compound & symmetry & case & method & remark & result & experiment \\
\hline
Ta$_{2}$WMo$_{2}$ intermetallic & Fmmm & (001) in-plane biaxial strain of +3% & GGA-PBE & - & DOS within ~0.2 eV of E$_{F}$ 0.562 states/eV per atom & - \\
HfPtS$_{4}$ (hafnium platinum sulfide) & P2/m & under biaxial strain of +2.4% in the (100) plane, other dimensions fixed & HSE06@PBE & - & calculated electronic band gap 1.3 eV & - \\
rutile hafnium oxide & - & uniaxial strain ∥ [100]: -3% & CHGNet 0.3.0 (machine-learned potential) & - & mean atomic volume 13 Å^3/atom & unstrained HfO2 (P21/c): volume 11.53 Å³/atom (diffraction) \\
selenium & P3$_{1}$21 & (0001) in-plane biaxial strain of -1.6% & PBE+D3 & - & mean atomic volume 25 Å^3/atom & unstrained Se (P3121): volume 27.26 Å³/atom (diffraction) \\
cubic barium zirconate & - & uniaxial strain ∥ [111]: -1% & HSE06@PBE & - & calculated minimum direct energy gap 5.199 eV & unstrained BaZrO3 (cubic perovskite, Pm-3m): smallest direct gap 4.86 eV (UV-visible transmittance) \\
EuSrO$_{2}$ (europium strontium oxide) & P2/m & - & DFT-LDA & - & magnetization M 1.7 Bohr magnetons per atom & - \\
stannite-type silver zinc tin sulfide & - & - & HSE06@PBE & - & calculated electronic band gap 1.3 eV & - \\
Ge4SSe3 & Pm & +2.4% biaxial strain in the (001) plane & rev-vdW-DF2 & - & largest Se–ligand distance in the first coordination shell 2.625 Å; strain perpendicular to the (001) plane -0.958 % & - \\
Hf$_{5}$C$_{2}$N$_{3}$ & R$\bar{3}$m & - & vdW-DF-C09 & - & mean atomic volume 12 Å^3/atom & - \\
KMgSb (potassium magnesium antimonide) & P4/nmm & (001) in-plane biaxial strain of -3% & PET-OMat-S (machine-learned potential) & - & mean atomic volume 31 Å^3/atom & unstrained KMgSb (P4/nmm): volume 31.65 Å³/atom (diffraction) \\
SnBiSbTe$_{4}$ & - & free-standing 2D crystal & HSEsol & - & calculated electronic band gap 0.9 eV & - \\
Co7Ge4 & P-6m2 & +1.5% biaxial strain in the (0001) plane & DFT-LDA & - & DOS within ~0.4 eV of E$_{F}$ 1.151 states/eV per atom; spin polarization near the Fermi level -25.73 %; max. atomic spin moment m$_{s}$ 0.884 μ_B; energy relative to the unstrained structure 7.098 meV per atom; mean biaxial stress (tension positive) 6.529 GPa & - \\
Ni$_{3}$Sn$_{2}$Bi$_{2}$ intermetallic & C2/m & under biaxial strain of +4.5% in the (001) plane, other dimensions fixed & r²SCAN & - & DOS within ~0.2 eV of E$_{F}$ 0.510 states/eV per atom; energy relative to the unstrained structure 44.95 meV per atom; mean biaxial stress (tension positive) 7.402 GPa & - \\
In$_{5}$P$_{2}$Sb$_{3}$ & Imm2 & uniaxial strain ∥ [010]: +1% & DFT-LDA & - & mean atomic volume 30 Å^3/atom & - \\
Ba2ZrPbO6 & P4/mmm & +3% biaxial strain in the (001) plane & GGA-PBE & - & mean atomic volume 16 Å^3/atom & - \\
GeSi$_{13}$ & R3m & (0001) in-plane biaxial strain of +1% & optB88-vdW & - & electron effective mass m* 0.28 m_0 & - \\
CoF2 & P42/mnm & -4.5% biaxial strain in the (001) plane & PET-OMat-S (machine-learned potential) & - & mean atomic volume 12 Å^3/atom & unstrained CoF2 (P42/mnm): volume 11.69 Å³/atom (diffraction) \\
GaAlN$_{2}$ (gallium aluminum nitride) & Cm & - & GGA-PBE & doubtful: it includes the strain energy of another functional's geometry & formation energy -0.9 eV per atom & - \\
VSTe & P-3m1 & on the lattice of MoSTe & r²SCAN+rVV10 & - & DOS within ~0.2 eV of E$_{F}$ 0.189 states/eV per atom; spin polarization near the Fermi level -51.15 %; max. atomic spin moment m$_{s}$ 0.936 μ_B & - \\
GaAl$_{3}$N$_{4}$ (gallium aluminum nitride) & Cm & (001) in-plane biaxial strain of -1.5% & MACE-MPA-0+D3(BJ) (machine-learned potential) & - & energy relative to the unstrained structure 5.266 meV per atom; mean biaxial stress (tension positive) -5.351 GPa & - \\
KEuPd$_{5}$Zn$_{5}$ intermetallic & Cmm2 & - & GGA-PBEsol & doubtful & DOS within ~0.4 eV of E$_{F}$ 0.752 states/eV per atom; spin polarization near the Fermi level 48.77 % & - \\
BeZnO$_{2}$ (beryllium zinc oxide) & P3m1 & uniaxial strain ∥ [1$\bar{1}$00]: -1.5% & GW (G0W0@PBE) & - & calculated minimum direct energy gap 3.995 eV & - \\
ScAlO3 & R3c & - & B3LYP & - & calculated electronic band gap 6.9 eV & - \\
Al$_{2}$TeSe & R3m & - & MACE-MPA-0+D3(BJ) (machine-learned potential) & - & modulus of rigidity (Hill average) 16.21 GPa; VRH-averaged elastic modulus E 41.12 GPa; elastic tensor component C$_{11}$ 69.08 GPa; elastic tensor component C$_{12}$ 23.24 GPa; elastic tensor component C$_{13}$ 15.90 GPa; elastic tensor component C$_{33}$ 35.05 GPa & - \\